Simulation summary

Crystal; Space group; System; measured; Functional; Remark; Result
AlB2-type YB2; P6/mmm; -; volume = 12.12 Å³/atom (diffraction); r²SCAN; -; mean atomic volume 12.1 Å^3/atom
Sn3SSe2; Immm; -; -; LDA; -; lowest optical phonon frequency at Γ (imaginary shown as negative) -58.10 cm^-1
NaBiCl4 (sodium tetrachlorobismuthate); -; atomically thin sheet; -; PBEsol; -; electron affinity 4.70 eV
TiAs (titanium monoarsenide); Fm-3m; -; -; AM05; -; "density of states within about 0.2 eV of the Fermi energy 0.745 states/eV per atom; ⟨vF⟩ 4.498 10⁵ m/s; GH 67.73 GPa; Hill-averaged Young's modulus 172.7 GPa; C11 310.8 GPa; C12 36.24 GPa"
CdHg3STe3; Pmm2; +0.75% uniaxial strain along [100]; -; Stillinger-Weber (force field); -; "energy difference ΔE with respect to the unstrained lattice 0.261 meV per atom; applied uniaxial stress (σ > 0 for tension) 0.362 GPa"
LaYAl2O6; R32; -; -; SCAN; -; me* 1.24 m_0
Ga3AlP4; R3m; +2.25% [1-100]/[11-20] shear strain; -; PBEsol; -; "energy difference ΔE with respect to the unstrained lattice 1.780 meV per atom; shear stress 1.254 GPa"
TaNb2C3; Immm; -; -; LDA; -; density of states within about 0.2 eV of the Fermi energy 0.338 states/eV per atom
Ba2ZrRuO6; Fm-3m; -; -; SevenNet-0 (machine-learned potential); without LO-TO splitting; highest Γ-point phonon frequency 736 cm^-1
Pb2AlBiO6; Fm-3m; -; -; r²SCAN; doubtful; calculated minimum vertical band gap 0.640 eV
InAl4P5; R3m; -; -; PBEsol; -; harmonic mean of the directional hole effective masses 0.362 m_0
Ba3HfNb2O9; P4/mmm; -; -; MACE-MPA-0 (machine-learned potential); -; mean atomic volume 14.5 Å^3/atom
orthorhombic tridymite (SiO2); C2221; -; volume = 15.08 Å³/atom (diffraction); rigid-ion Morse (force field); -; mean atomic volume 15.2 Å^3/atom
Ni2Ge (dinickel germanide); P6_3/mmc; pressurized to 5 GPa; -; LDA; -; density of states within about 0.2 eV of the Fermi energy 0.619 states/eV per atom
VTaO4; Cmmm; pressurized to 15 GPa; -; PBEsol; -; mean atomic volume 10.3 Å^3/atom
YSc2Al2N5; R3m; -; -; MACE-MPA-0 (machine-learned potential); -; bulk modulus K 198 GPa
SnSrHf2O6; Amm2; -; -; PBE; doubtful: it includes the strain energy of another functional's geometry; ΔHf -2.96 eV atom⁻¹
Cr3B4; Immm; (100) biaxial strain, ε = +4.5%; "Cr3B4 (Immm): a = 2.952, b = 2.986, c = 13.02 Å (diffraction, on the paper's own axes); unstrained Cr3B4 (orthorhombic, Immm): density = 5.76 g/cm³"; PBEsol; -; "lattice constant a 2.807 Å; unit-cell parameter b 3.055 Å; unit-cell parameter c 13.52 Å; crystallographic density Dx 5.707 g/cm³; mean NN distance 1.966 Å; minimum first-shell coordination distance d_min of B 1.789 Å"
BaPbTi2O6; Pmm2; +2% uniaxial strain along [001], other dimensions held; -; PBEsol; -; calculated minimum vertical band gap 2.248 eV
Li9Si4; P6_3/mmc; -; -; PBE; -; density of states within about 0.4 eV of the Fermi energy 0.207 states/eV per atom
InScSe3; P6_3/mmc; -; -; MACE-MPA-0 (machine-learned potential); without LO-TO splitting; highest Γ-point phonon frequency 287 cm^-1
TiAl (titanium monoaluminide); Cmmm; constrained to the MoAl lattice; -; PBEsol; -; lowest optical phonon frequency at Γ (imaginary shown as negative) 129.1 cm^-1
wurtzite CdSe; P63mc; -; band gap = 1.7 eV (hexagonal); GW (G0W0 from PBE); -; calculated band gap 1.15 eV
In2GaAsSb2; Pmn21; +2.4% uniaxial strain along [100]; -; PBEsol; -; "lattice constant a 4.522 Å; unit-cell parameter b 13.26 Å; unit-cell parameter c 6.140 Å; crystallographic density Dx 5.573 g/cm³; mean NN distance 2.619 Å; minimum first-shell coordination distance d_min of As 2.459 Å"